Computed values

Mg2 Se3 Sn1 (#71), lattice parameters set to Mg2SnS3 values / HSE06 / theoretical E_g^dir: 1.044 eV
HfSnO4 (P-3m1), -2% biaxial strain in the (0001) plane / LDA / theoretical E_g^dir: 2.519 eV
Al1 N4 Sc3 (#12), -0.8% equibiaxial strain in (001) / PBEsol / theoretical E_g^dir: 1.343 eV
O6 Si2 Sn1 (#5), under uniaxial strain of +1.5% in the [100] direction / HSE06 / theoretical E_g^dir: 5.449 eV
B4 In1 P5 (#8) / GFN1-xTB (tight binding) / theoretical E_g^dir: 0.454 eV
Al1 As6 Ga5 (#8), -1% equibiaxial strain in (001) / PBE / theoretical E_g^dir: 0.404 eV
akimotoite (MgSiO3) (R-3), +1.5% biaxial strain in the (0001) plane / HSE06+D3(BJ)-ATM / theoretical E_g^dir: 7.625 eV [experimental value: unstrained MgSiO3 (enstatite, Pbca): band gap = 8.8 eV (300 K, normal-incidence specular reflectance)]
Al2 O6 Pb1 Ti1 (#123), lattice parameters set to PbAl2HfO6 values / r2SCAN / theoretical E_g^dir: 1.111 eV
WMo3Se8 (Pmm2), +2.4% shear strain between [100] and [010] / PBEsol0 / theoretical E_g^dir: 2.213 eV
Au4 La1 O8 Rb1 (#82) / HSE06@PBE / theoretical E_g^dir: 3.258 eV
Cd1 Hg1 S4 Zn2 (#156), +3% equibiaxial strain in (0001) / PBEsol+D3 / theoretical E_g^dir: 0.656 eV
Ba3 Hf1 O9 Sn2 (#123), under uniaxial strain of +1% in the [110] direction / PBEsol / theoretical E_g^dir: 1.786 eV
Ga1 In2 P3 (#156) / PBE / theoretical E_g^dir: 0.599 eV
Cd1 Cl1 Hg1 P1 (#25), -1.2% equibiaxial strain in (010) / HSE06@PBE / theoretical E_g^dir: 1.893 eV
wurtzite ZnS / revPBE+D3 / theoretical E_g^dir: 2.649 eV [experimental value: band gap = 3.91 eV (2H, 2 K, gap at Gamma)]
Bi2O2Se (I4/mmm), -0.8% uniaxial strain along [001] / GW (G0W0 from PBE) / theoretical E_g^dir: 2.053 eV
Mg1 O3 Zn2 (#156) / revPBE / theoretical E_g^dir: 1.225 eV [experimental value: Mg1 O3 Zn2 (alloy, P63mc): band gap = 3.99 eV (film, optical transmission)]
N2 Si1 Zn1 (#156), -1.2% equibiaxial strain in (0001) / B3LYP / theoretical E_g^dir: 2.448 eV
Mo1 Se4 W1 (#164) / r2SCAN+rVV10 / theoretical E_g^dir: 1.351 eV [experimental value: Mo1 Se4 W1 (alloy, P63/mmc): smallest direct gap = 1.6 eV (80 K, reflectance)]
As1 Ga6 N5 (#157), +0.8% equibiaxial strain in (0001) / HSE06@PBE / theoretical E_g^dir: 1.731 eV
β-Ge3N4 (#176), starting from the P63 structure / HSE06@PBE / theoretical E_g^dir: 3.611 eV
Ga1 Li1 P2 Sr1 (#119) / PBE / theoretical E_g^dir: 0.891 eV
S1 Se3 W2 (#10), +2% equibiaxial strain in (001), other strain components zero / TASK / theoretical E_g^dir: 1.580 eV
La2O3 (Pbcn) / HSE06@PBE / theoretical E_g^dir: 5.765 eV [experimental value: La2O3 (C-form, Ia-3): optical gap = 5.6 eV (film, onset of strong absorption, UV absorption edge)]
B7 In1 N8 (#38) / LDA / theoretical E_g^dir: 0.916 eV
monoclinic GaAlO3 / HSE06@PBE / theoretical E_g^dir: 5.364 eV [experimental value: GaAlO3 (alloy, R-3c): band gap = 6.45 eV (film, XPS energy-loss onset)]
O2 Si1 (#180), +2.4% equibiaxial strain in (0001), other strain components zero / PBE0@PBE / theoretical E_g^dir: 8.146 eV [experimental value: unstrained O2 Si1 (P42/mnm): optical gap = 8.75 eV (single crystal, 290 K, optical absorption threshold)]
LaAlO3 (Imma), at 9 GPa / PBE / theoretical E_g^dir: 3.801 eV [experimental value: LaAlO3 (R-3c) at ambient pressure: band gap = 5.6 eV (single crystal, optical measurement)]
2H-CuGaO2 / LDA / theoretical E_g^dir: 1.400 eV [experimental value: CuGaO2 (Pna21): band gap = 1.47 eV (powder, diffuse reflectance absorption edge)]
Cu2InGaO4 (P2/m) / PBE / theoretical E_g^dir: 0.788 eV
K1 La1 O6 Ti2 (#38), +1% equibiaxial strain in (001), other strain components zero / HSE06 / theoretical E_g^dir: 3.746 eV
zinc-blende SiGe (#216) / PBEsol / theoretical E_g^dir: 1.224 eV